[r2SCAN] NiAgCu6 in P2/m, at 5 GPa: N(E) within ~0.2 eV of EF = 0.340 states/eV per atom
[r2SCAN] Tl6YLu in P4/mmm: N(E) within ~0.2 eV of EF = 0.453 states/eV per atom
[r2SCAN] BiIn2Au3Co2 in Pmm2, pressurized to 12 GPa: N(E) within ~0.2 eV of EF = 0.485 states/eV per atom, degree of spin polarisation around EF = -37.46 %, largest atomic spin magnetic moment = 1.501 Bohr magnetons
[vdW-DF-C09] Hf3SSe3Te2 in Cm: N(E) within ~0.2 eV of EF = 0.126 states/eV per atom
[HSE06] Pd5Mn4 in I4/mmm, in the Mn4Co5 lattice: N(E) within ~0.2 eV of EF = 0.616 states/eV per atom
[AM05] Al4NiMoRu2 in P4mm: N(E) within ~0.2 eV of EF = 0.689 states/eV per atom
[r²SCAN+rVV10] InPd4Ni in Cmmm, pressurized to 1.5 GPa: N(E) within ~0.2 eV of EF = 0.660 states/eV per atom, degree of spin polarisation around EF = -46.28 %, largest atomic spin magnetic moment = 0.848 Bohr magnetons
[optPBE-vdW] Ru2TaP2 in P-3m1, in the TaNi2P2 lattice: N(E) within ~0.2 eV of EF = 0.653 states/eV per atom
[SCAN] Al3Ni in Pmmm, (001) plane strained biaxially by +0.8%: N(E) within ~0.2 eV of EF = 0.361 states/eV per atom, ⟨vF⟩ = 8.183 10⁵ m/s, E(ε) − E(0) = 0.609 meV atom⁻¹, direction-averaged in-plane stress σip (positive for tension) = 0.865 GPa
[PBEsol] InAu3 in I4/mmm: N(E) within ~0.2 eV of EF = 0.309 states/eV per atom, ⟨vF⟩ = 11.23 10⁵ m/s
[PBEsol+U+SOC] Ru2YBP in Cmcm: N(E) within ~0.2 eV of EF = 0.476 states/eV per atom
[r2SCAN] Fe3N2 in R-3c: N(E) within ~0.2 eV of EF = 1.196 states/eV per atom, Hill-averaged shear modulus GH = 50.93 GPa, Hill-averaged Young's modulus = 145.1 GPa, C11 = 362.5 GPa, C12 = 280.9 GPa, C13 = 307.1 GPa
[rVV10] 1T-VSe2, pressurized to 1 GPa: N(E) within ~0.2 eV of EF = 0.541 states/eV per atom, ⟨vF⟩ = 2.994 10⁵ m/s, degree of spin polarisation around EF = 2.73 %, largest atomic spin magnetic moment = 0.784 Bohr magnetons
[PBEsol] CoZrGe2 in P4/nmm: N(E) within ~0.2 eV of EF = 0.534 states/eV per atom, Hill-averaged shear modulus GH = 86.52 GPa, Hill-averaged Young's modulus = 215.3 GPa, C11 = 239.9 GPa, C12 = 97.77 GPa, C13 = 101.4 GPa
[r2SCAN] Al3Ir2Nb in P4/mmm, in the NbNi2Al3 lattice: N(E) within ~0.2 eV of EF = 0.201 states/eV per atom, Hill-averaged shear modulus GH = 151.1 GPa, Hill-averaged Young's modulus = 386.9 GPa, C11 = 545.3 GPa, C12 = 170.2 GPa, C13 = 213.5 GPa
[r2SCAN] NiCoFeV in Pmmm, in the VRuCoNi lattice (remark: doubtful): N(E) within ~0.2 eV of EF = 0.498 states/eV per atom, ⟨vF⟩ = 3.313 10⁵ m/s, degree of spin polarisation around EF = -87.38 %, largest atomic spin magnetic moment = 2.611 Bohr magnetons, orbital magnetic moment of the most magnetic element = 0.050 Bohr magnetons
[rSCAN] PbCoMn2 in F-43m, in the Mn2CoGe lattice: N(E) within ~0.2 eV of EF = 0.894 states/eV per atom, ⟨vF⟩ = 2.782 10⁵ m/s, degree of spin polarisation around EF = -58.45 %, largest atomic spin magnetic moment = 3.438 Bohr magnetons
[PBEsol] CoMnGe in P6_3/mmc: N(E) within ~0.2 eV of EF = 0.795 states/eV per atom, degree of spin polarisation around EF = -11.33 %, largest atomic spin magnetic moment = 2.494 Bohr magnetons; vs measured: ordered moment 2.4 μB (hexagonal Ni2In-type, for Mn, NMR)
[HSE06] TaCo2Al3 in P4/mmm: N(E) within ~0.2 eV of EF = 0.241 states/eV per atom
[v2-sregTM] InPd2Mn in I4/mmm: N(E) within ~0.2 eV of EF = 0.375 states/eV per atom, ⟨vF⟩ = 5.597 10⁵ m/s, degree of spin polarisation around EF = -16.84 %, largest atomic spin magnetic moment = 3.840 Bohr magnetons; vs measured: InPd2Mn (cubic, Fm-3m): ordered moment 4.3 μB (for Mn, 4.2 K)
[PBEsol] SnLi3 in Fm-3m: N(E) within ~0.2 eV of EF = 0.322 states/eV per atom, ⟨vF⟩ = 8.212 10⁵ m/s, Hill-averaged shear modulus GH = 21.18 GPa, Hill-averaged Young's modulus = 51.67 GPa, C11 = 42.04 GPa, C12 = 25.05 GPa
[HSE06] Ni2Cu2InBi in P-6m2: N(E) within ~0.2 eV of EF = 0.199 states/eV per atom
[vdW-DF-cx] MnU2 in P6/mmm: N(E) within ~0.2 eV of EF = 1.680 states/eV per atom, ⟨vF⟩ = 2.025 10⁵ m/s, degree of spin polarisation around EF = 9.55 %, largest atomic spin magnetic moment = 1.396 Bohr magnetons
[LDA] WVZr in Imma, +2.4% strain applied along the [001] axis: N(E) within ~0.2 eV of EF = 1.212 states/eV per atom